Crystal & Symmetry & System & lab value & Functional & Average volume per atom [Å^3/atom] \\
\hline
L12 CrPt₃ & - & (001) biaxial strain, ε = -0.75% & unstrained CrPt3 (Pm-3m): volume = 14.52 Å³/atom (diffraction) & DFT (LDA) & 14 \\
Sc₂TaTi₃Fe₆ & I4mm & - & - & hybrid DFT (HSE06) & 14 \\
BaLaCuS₂Te & Cmcm & - & - & DFT (r2SCAN) & 30 \\
rhombohedral perovskite BiAlO₃ & - & - & - & PET-OMat-S (machine-learned potential) & 11 \\